Within DFT-PBEsol, calcium fluoride (CaF2) (space group Fm-3m, no. 225) is found to have a calculated minimum vertical band gap of 7.474 eV. Measurements on CaF2 (Fm-3m) find a smallest direct gap of 12.1 eV (far-UV reflectance).

zinc telluride (ZnTe) (space group F-43m, no. 216) was studied in GW (G0W0@PBE), where its calculated minimum vertical band gap equals 2.281 eV. Experimentally, it has a band gap of 2.25 eV (cubic, 300 K).

Within GW (G0W0@PBEsol), rock-salt NaF (space group Fm-3m) (-2% uniaxial strain along [110]) is found to have a calculated minimum vertical band gap of 10.66 eV. As measured, unstrained NaF (rock-salt, Fm-3m) has a band gap of 12.0 eV (approximate).

InKTe2 (space group I4/mcm, no. 140) was studied in DFT (LDA), where its calculated minimum vertical band gap equals 1.047 eV.